First-principles data

AM05 run on monoclinic Cr₂S₄Ti (001) in C2/m, No. 12, 5.3 Å film (remark: doubtful: it includes the strain energy of another functional's geometry) finished: surface energy = 0.37 J m⁻²
DFT (LDA) run on monoclinic Hf₃S₅Se₃Zr in Pm, No. 6, neutral point defect V_{S} (site 2 of 5), 24-atom cell, from the pure elements (remark: doubtful: it includes the strain energy of another functional's geometry) finished: formation energy = 4.61 eV
PET-OMat-S (machine-learned potential) run on monoclinic Pb₂S₃Se₃Sn₄ in Pm, No. 6 finished: bulk elastic modulus = 36 GPa
DFT-r2SCAN run on InGaAlAs3 in P3m1, neutral As-on-In antisite, 24-atom cell, from the pure elements (remark: doubtful: it includes the strain energy of another functional's geometry) finished: formation energy = 1.90 eV
DFT-PBE run on Ga₂La, film, in (112̄0) orientation,, about 8 Å thick, with Ge for the outermost Ga finished: workfunction = 3.69 eV
PBE+rVV10L run on hexagonal NbSSe in P6₃mc, No. 186, nanosheet, 2 layers (remark: doubtful) finished: workfunction = 5.67 eV
DFT-PBEsol run on Sn2S3Se, sheet finished: formation energy = -0.42 eV/atom
PBE+D3(BJ) run on tetragonal AlI₂Ti₅ in I4/mmm, No. 139, nanosheet, 1 layer finished: cleavage energy Ecl = 0.44 J m⁻²
DFT-r2SCAN run on B1 CsI (001), 11.7 Å film finished: average nearest-neighbor distance = 3.867 Å, height difference between the highest and lowest nuclei in the film = 7.757 Å, shortest nearest-neighbor distance = 3.855 Å
GFN1-xTB (tight binding) run on B₄NP₃, nanosheet finished: highest phonon frequency at q = 0 for the cell used in the calculation = 1073 1/cm
DFT (LDA) run on C54-Si₂Ti (100), 4.7 Å film finished: computed band-gap energy = 0.00 eV [observed: bulk Si2Ti (Fddd): band gap = 0 eV (a metal, no gap)]
DFT-PBEsol run on rhombohedral N₅Ti₄Zr in R3̄m, No. 166, neutral point defect Nᵢ, 40-atom cell finished: DOS within ~0.4 eV of EF = 0.369 states/eV per atom
HSE06@PBE run on SnGe3O8 in C2 finished: computed band-gap energy = 4.61 eV
DFT-PBEsol run on monoclinic BiSSbTe₂ (010) in Cm, No. 8, 6.3 Å film finished: CBM depth below vacuum = 4.52 eV
DFT-PBEsol run on monoclinic LaO₄Ta, neutral point defect V_{O} (site 4 of 4), 24-atom cell finished: average nearest-neighbor outward relaxation at the defect site = 0.026 Å, maximum host-atom displacement Δr_max = 0.119 Å
DFT-PBEsol run on tetragonal Mg₄P₂Se in P4/mmm, No. 123, point defect Bi_{Mg} (next to 2 P and 2 Se), 1 in 16 (remark: doubtful: it includes the strain energy of another functional's geometry) finished: substitutional energy = 0.74 eV